Calculated properties

Crystal; Space group; System; Theory; Result; measured
Ga3AlP2SbAs; P1, no. 1; -; TASK; computed smallest direct gap 1.097 eV; -
Zn3GeO; Pm-3m; -; WC; density of states within about 0.2 eV of the Fermi level 0.323 states/eV per atom; -
ordered VS0.5Se1.5; Pmm2, no. 25; -; r2SCAN+rVV10; magnetic moment 0.3 μB per atom; -
Mo2Ta2S5Te3; P3m1, no. 156; -; LDA; largest spin moment on one atom 0.000 μB; -
2H delafossite AgAlO2; -; -; HSE06; volume 11 Å³ per atom; volume = 11.09 Å³/atom (diffraction)
NbW5Mo; Fmm2, no. 42; +2% biaxial strain in (010), no Poisson relaxation; PET-OMat-S (machine-learned potential); "energy relative to the unstrained cell 23.63 meV/atom; mean in-plane stress, positive in tension 11.04 GPa"; -
Re4Fe2PtCo3; P4mm; -; r2SCAN; computed band gap 0.0 eV; -
DyCoAl2; Cmcm, no. 63; -; PET-OMat-S (machine-learned potential); bulk modulus 88 GPa; -
C18H4F4N4O4; P-1, no. 2; -; r2SCAN+D3(BJ); formation energy -0.3 eV per atom; -
CSe2; Pa-3; at 1 GPa; HSEsol; "computed smallest direct gap 3.023 eV; hole mass (harmonic mean over directions) 0.894 m_e"; -
HfWNbC3; P3m1, no. 156; in the unit cell of TiWNbC3; MS2; density of states within about 0.2 eV of the Fermi level 0.318 states/eV per atom; -
K2VCl3F; Immm, no. 71; AFM, alternating (001) planes; r2SCAN; "lattice constant a 4.957 Å; lattice constant b 4.151 Å; lattice constant c 15.92 Å; density 2.579 g/cm³; mean distance to the nearest neighbour 2.555 Å"; -